Simulation summary

Measurements on BaSbO3 (breathing-distorted cubic perovskite, Fm-3m) find a smallest direct gap of 2.54 eV (powder, 300 K, diffuse reflectance spectroscopy).
Task: estimate the HSE06 result for rhombohedral BaSbO3 (R-3, No. 148).
Answer: theoretical energy gap 1.7 eV

Task: estimate the r2SCAN+rVV10 result for trigonal ScIn2N3 (P-3m1, No. 164) (-2.25% biaxial strain in the (0001) plane, other dimensions held).
Answer: elastic strain energy 21.22 meV per atom and mean in-plane stress σ_∥ (positive = tensile) -12.55 GPa

Q: What does PBEsol give for tetragonal AgHg2BSe4 (I-4, No. 82) (-0.8% biaxial strain in the (001) plane)?
A: The average volume per atom is 23 Å³/atom.

Q: What does LDA give for tetragonal Ti2InAlC (P4/mmm, No. 123) (on the lattice of Sc2InAlC)?
A: The electronic DOS in a window of about ±0.2 eV centered on the Fermi energy is 0.943 states/eV per atom.

Q: What does rev-vdW-DF2 give for TaHfInC (P-3m1)?
A: The electronic DOS in a window of about ±0.2 eV centered on the Fermi energy is 0.264 states/eV per atom.

Task: estimate the DD-r2SCANH result for rhombohedral Sr2NF (R-3m, No. 166).
Answer: theoretical energy gap 3.2 eV

Q: What does r2SCAN+D3(BJ) give for tetragonal CoS (P4/nmm, No. 129)?
A: The net magnetic moment μ is 0.3 μ_B/atom.

Task: estimate the r2SCAN+D3(BJ) result for SrRu2Si2 (I4/mmm).
Answer: average volume per atom 18 Å³/atom

In the lab, unstrained NiTiO3 (trigonal, R-3) shows an ordered moment of 2.2 μB (for Ni, 4.2 K).
Q: What does rVV10+U+SOC give for ilmenite NiTiO3 (-1.5% uniaxial strain along [0001]) (remark: not the ground state)?
A: The largest single-site spin moment (m_max) is 1.763 μB and the maximum on-site orbital magnetic moment (absolute value) is 0.143 μB.

Q: What does HSE06 give for cubic PbSe2 (Pa-3, No. 205) (-1.2% biaxial strain in the (111) plane)?
A: The theoretical energy gap is 1.0 eV.

Q: What does HSE06 give for Nb2VAu9 (P-3m1) (remark: doubtful)?
A: The formation energy from the elements is 0.1 eV per atom.

Q: What does SevenNet-0 (machine-learned potential) give for In7Sn3 (C2/m) (remark: doubtful: it relaxed to a cell whose proportions differ from the given one's by over 8%)?
A: The bulk modulus B is 33 GPa.

Q: What does HSE06 give for tetragonal Pd2PtSn (P4/mmm, No. 123) (-4.5% biaxial strain in the (001) plane, other dimensions held)?
A: The lowest zone-center optical phonon frequency (negative if imaginary) is 109.6 cm-1.

Task: estimate the PET-MAD-S 1.6 (machine-learned potential) result for cubic La3AlO (Pm-3m, No. 221) (+1.12% shear strain between [110] and [001]) (remark: without LO-TO splitting).
Answer: ω_max(Γ) 323 cm-1

Q: What does r2SCAN+D4 give for KRbCaZn2Se4 (Cm)?
A: The electron band mass is 0.25 m_e.

Q: What does HSE06+D3(BJ) give for trigonal ZrPtS3Te (P3m1, No. 156) (-1% biaxial strain in the (0001) plane)?
A: The average volume per atom is 21 Å³/atom.

Task: estimate the PET-OMat-S (machine-learned potential) result for Cd3Sc3Sb3SeS2 (Cm).
Answer: bulk modulus B 37 GPa

Q: What does HSE06 give for rock-salt ZrC (Fm-3m, No. 225) (-3% biaxial strain in the (110) plane)?
A: The lowest zone-center optical phonon frequency (negative if imaginary) is 388.9 cm-1.

Q: What does r2SCAN give for hexagonal TiN (P-6m2, No. 187)?
A: The electronic DOS in a window of about ±0.2 eV centered on the Fermi energy is 0.436 states/eV per atom, the average Fermi velocity is 2.944 10⁵ m/s, the spin polarization near E_F is 39.29 % and the largest single-site spin moment (m_max) is 0.535 μB.

When Zn0.8Mg0.2O (alloy, wurtzite, P63mc) is measured, the optical gap is 3.75 eV (film, 300 K, nominal composition, Mg fraction 0.1725 by EDX, Tauc plot of absorption).
Task: estimate the HSE12s result for MgZn4O5 (I-4).
Answer: theoretical energy gap 3.3 eV

Task: estimate the HSE06 result for rhombohedral NiPt (R-3m, No. 166) (+2.25% biaxial strain in the (10-10) plane).
Answer: lowest zone-center optical phonon frequency (negative if imaginary) 125.1 cm-1

Q: What does HSE06 give for Mg4RhPd2Au (R-3m)?
A: The theoretical energy gap is 0.0 eV.

Task: estimate the r2SCAN+D4 result for Ag3Cu (Pmm2).
Answer: average volume per atom 16 Å³/atom

Q: What does LDA give for cubic Zr2MoPd (Fm-3m, No. 225)?
A: The ν_VRH is 0.328, the v_L (polycrystal) is 5.397 km/s, the transverse sound velocity v_t of the polycrystalline aggregate is 2.729 km/s and the θ_D^el is 351.1 K.

Q: What does SCAN0 give for orthorhombic GaAlAsSb (Pmc2_1, No. 26) (-0.5% biaxial strain in the (100) plane)?
A: The theoretical energy gap is 1.7 eV.

Q: What does LDA give for monoclinic ZrWMoN2 (Cc, No. 9)?
A: The electronic DOS in a window of about ±0.2 eV centered on the Fermi energy is 0.446 states/eV per atom.

Q: What does rVV10 give for rhombohedral HfSn2S3Se3 (R3, No. 146)?
A: The formation energy from the elements is -0.7 eV per atom.

Task: estimate the PET-OMAD-S (machine-learned potential) result for tetragonal AuMgCu2 (P4/mmm, No. 123).
Answer: average volume per atom 14 Å³/atom

Task: estimate the PBEsol result for tetragonal CaMn2Sn2 (I4/mmm, No. 139).
Answer: net magnetic moment μ 0.0 μ_B/atom

Q: What does r2SCAN give for AlN (+1% uniaxial strain along [0001])?
A: The strain averaged over the two transverse directions is -0.182 %.

Q: What does PBEsol give for PbSb2O6-type CaSb2O6 (P-31m, No. 162) (-1.5% biaxial strain in the (0001) plane)?
A: The lowest zone-center optical phonon frequency (negative if imaginary) is 132.4 cm-1, the Tr(κ_L)/3 at 300 K is 10.75 W/m-K, the lattice thermal conductivity perpendicular to the c axis at 300 K is 13.38 W/m-K, the κ_L,c(300 K) is 5.511 W/m-K and the average lattice thermal conductivity of the isotopically pure crystal at 300 K is 10.86 W/m-K.

Task: estimate the LDA result for triclinic Ba2Ga2Al2Se5S3 (P1, No. 1).
Answer: electron band mass 0.35 m_e